Calculated properties

Within PBE, V (Im-3m) is found to have a volume of 13.6 Å³ per atom. Measurements on it find a volume of 13.73 Å³/atom (diffraction).
Within LDA, AgCuS (copper silver sulfide) (Cmcm, No. 63) (remark: doubtful: the gap is so narrow that the bands may be crossed or inverted) is found to have a theoretical band gap of 0.14 eV. Experimentally, AgCuS (room-temperature orthorhombic (beta), Cmc21) has a band gap of 0.9 eV (optical diffuse reflectance).
PtPdSi₂ (Pmn2₁, No. 31) was studied in LAK, where its density of states within about 0.4 eV of the Fermi level equals 0.232 states/eV per atom.
The neutral fluorine vacancy (V_{F}) (next to 1 Co, 1 Fe and 2 Na) in Na₂FeCoF₆ (C2/m, No. 12) (30-atom cell) was studied in LDA, where its net spin moment of the cell equals 20 μB and its largest spin moment on one atom equals 3.650 μB.
Within r²SCAN+rVV10, the (0 0 1) facet of B1 lead monosulfide (17.7 Å film) is found to have an ionization potential of 4.51 eV. Experiment gives PbS (Fm-3m) an ionisation energy of 5 eV (photoemission threshold).
Ni substituting for Cu (12-fold site) in Cu2Sb (P4/nmm) (under -1.5% of biaxial strain in the (001) plane, 1 in 16) was studied in PBE, where its lattice constant a equals 3.972 Å, its lattice constant c equals 6.196 Å, its mean distance from the doped site to its 12 nearest neighbours equals 2.695 Å and its change in volume per atom equals -0.656 %.
The (010) surface of Sn2S3Te (Imm2) (8.0 Å film) was studied in PBE, where its surface energy equals 0.13 J/m².
Within PBE, D019 Fe₃Ge is found to have a density of states within about 0.2 eV of the Fermi level of 0.652 states/eV per atom, a spin polarisation near the Fermi level of -25.68 % and a largest spin moment on one atom of 2.070 μB. In experiments on it, the ordered moment is 2 μB (hexagonal kagome, Mn3Sn type, for Fe).
Within r2SCAN, a (11-20) film of Y2ScAlO6 (about 8 Å thick, with Se for the outermost O) is found to have an electron affinity of 4.14 eV.
Within PBE, a (110)-oriented film of FeAl (iron monoaluminide) (about 8 Å thick, with V for the outermost Al) (remark: doubtful) is found to have a density of states within about 0.2 eV of the Fermi level of 0.871 states/eV per atom, a spin polarisation near the Fermi level of -11.08 % and a largest spin moment on one atom of 1.763 μB.
The (100) surface of InGaS2 (Pmn21) (3.8 Å film) was studied in PBEsol, where its surface energy equals 0.23 J/m².
Within r2SCAN, LaCuOSe (P4/nmm) is found to have a lattice constant a of 4.055 Å and a lattice constant c of 8.815 Å. In the lab, it shows a = 4.066, c = 8.812 Å.
The neutral gallium vacancy (V_{Ga}) in ordered Ga₀.₅Al₀.₅P (P4̄m2, No. 115) (32-atom cell) was studied in LDA (remark: doubtful: the moment doesn't fit the electron count, so bands are partly filled on this k-mesh), where its net spin moment of the cell equals 1.667 μB and its largest spin moment on one atom equals 0.119 μB.
Within SevenNet-l3i5+D3(BJ) (machine-learned potential), a neutral Nb vacancy in BNbO4 (I41/amd) (36-atom cell, from the pure elements) is found to have a formation energy of 15.87 eV.
The (1 0 0) facet of IrSbTe (Pca2₁, No. 29) (6.4 Å film) was studied in HSE06@PBE, where its ionization potential equals 5.15 eV.
Within PBEsol, gallium on the germanium site (Ga_{Ge}) (3-fold site) in Pd₆Ge₂Si (P6̄, No. 174) (16.7% Ga) is found to have a density of states within about 0.4 eV of the Fermi level of 0.253 states/eV per atom.
The (0 0 1) facet of Ta₂NbSi₆ (C222, No. 21) (13.1 Å film) was studied in PBEsol, where its work function equals 4.23 eV.
The (0 1 0) facet of Nb₂WCN₂ (Amm2, No. 38) (8.9 Å film) was studied in PBE, where its work function equals 3.84 eV.
Within HSE06@PBE, ordered CdS₀.₅Te₀.₅ (Pmn2₁, No. 31) is found to have a theoretical band gap of 1.04 eV.
Within PBE, an ultrathin sheet of HfTaSe₄ (C2/m, No. 12) (1 layer) (remark: doubtful) is found to have a density of states within about 0.2 eV of the Fermi level of 0.390 states/eV per atom.
Within PBE, a neutral molybdenum antisite on the selenium site (Mo_{Se}) (next to 3 Mo) in WMoSe₂Te₂ (P3m1, No. 156) (24-atom cell, from the pure elements) (remark: doubtful: it includes the strain energy of another functional's geometry) is found to have a formation energy of 4.74 eV.
IrSn₄ (Ccce, No. 68) was studied in PBE, where its formation energy equals -0.18 eV per atom.
Within PBE, the (112̄0) facet of AuAlSn₂ (P3̄m1, No. 164) (9.0 Å film) (remark: doubtful: it includes the strain energy of another functional's geometry) is found to have a surface energy of 0.50 J/m².
The (11-20) surface of Cr2SbTe (P-6m2) (8.0 Å film) was studied in HSEsol (remark: doubtful: this k-mesh is coarse for a metal), where its work function equals 4.94 eV.